Computed values

GGA-PBEsol gives face-centered cubic tantalum metal a density of states within about 0.2 eV of the Fermi level of 1.192 states/eV per atom and a mean Fermi velocity of 5.756 10⁵ m/s.
Experiment gives unstrained NiSi (Pnma) a volume of 12.09 Å³/atom (diffraction). GGA-PBEsol predicts that MnP-type nickel monosilicide in Pnma (+0.5% biaxial strain in the (001) plane) has a volume of 11.9 Å³ per atom.
HSE06@PBE gives HfSi3C4 in P3m1 a computed smallest direct gap of 2.123 eV.
DFT-LDA gives ordered W0.5Mo0.5Se2 in P-6m2 a formation energy of -0.67 eV per atom.
GGA-PBEsol predicts that cubic perovskite caesium magnesium fluoride has a volume of 14.6 Å³ per atom.
GGA-PBE gives HfZr2TiS8 in I-42m a volume of 20.5 Å³ per atom.
GFN1-xTB (tight binding) gives SiGe in Pmm2 a volume of 23.2 Å³ per atom.
HSE06+D3(BJ) predicts that Ag2MgHgAs2S6 in P1 (+1.5% uniaxial strain along [100], other dimensions held) has a computed band gap of 2.39 eV.
CHGNet 0.3.0 (machine-learned potential) gives a two-dimensional crystal of GaS (gallium monosulfide) (-3% biaxial strain in its plane) (remark: without LO-TO splitting) a highest zone-center phonon frequency of 302 cm⁻¹.
PBE+D3(BJ) predicts that CuSbPCl in P3m1 has a computed smallest direct gap of 0.811 eV.
As measured, unstrained SiO2 (amorphous, fused silica) has a band gap of 9.0 eV (298 K). HSE06@PBE predicts that SiO2 (silicon dioxide) in P6_222 (+1.6% biaxial strain in the (10-10) plane, other dimensions held) has a computed band gap of 7.20 eV.
DFT-LDA predicts that intermetallic Be2Ir4GaAl in R-3m (+1.6% biaxial strain in the (0001) plane, other dimensions held) has a density of states within about 0.2 eV of the Fermi level of 0.286 states/eV per atom.
GGA-PBE predicts that AgInSTe in I2_12_12_1 has a computed smallest direct gap of 0.228 eV.
HSE06 hybrid DFT predicts that KAuSeO6 in P312 (at 12 GPa) has a computed smallest direct gap of 2.880 eV.
GGA-PBE predicts that the lead cadmium sulfide PbCdS2 in P3m1 (at 1.5 GPa) has a volume of 29.6 Å³ per atom.
r2SCAN meta-GGA predicts that Pb3SSe2 in Immm has a volume of 28.3 Å³ per atom.